Computed values

Q: What does DFT-HSE06 give for NaBiTi$_2$O$_6$ (NBT) (I4mm, no. 107)?
A: The calculated energy band gap is 3.90 eV.
In experiments on Bi0.5Na0.5TiO3 (rhombohedral perovskite, R3c), the band gap is 3.3 eV.

Q: What does r2SCAN+rVV10 give for As$_{10}$Cs$_3$Ga$_{13}$ (R$\bar{3}$, no. 148)?
A: The cell volume per atom is 24.1 Å3/atom.

Q: What does BEEF-vdW give for ordered Ta$_{0.5}$Nb$_{0.5}$N (P$\bar{6}$m2, no. 187) (compare: mixture)?
A: The energy of formation ΔE$_f$ at the BEEF-vdW level is -1.064 eV/atom, the standard deviation σ$_{BEEF}$ of the formation energy E$_f$ is 0.202 eV/atom, the spread in the energy relative to the mixture of competing phases is 19 meV/atom and the fraction of ensemble samples in which its formation from the competing phases is energetically favourable is 22 %.

Task: estimate the the study of adsorption in HSE06 (starting from r2SCAN's structures) result for the (10-10) surface of OsPd11Au4Sn16 (P-3m1).
Answer: adsorption energy E$_{ads}$ of H at the HSE06 level -0.70 eV, adsorption energy E$_{ads}$ of S at the HSE06 level -0.93 eV and ΔΔE_ads(H − S) from HSE06 hybrid DFT 0.23 eV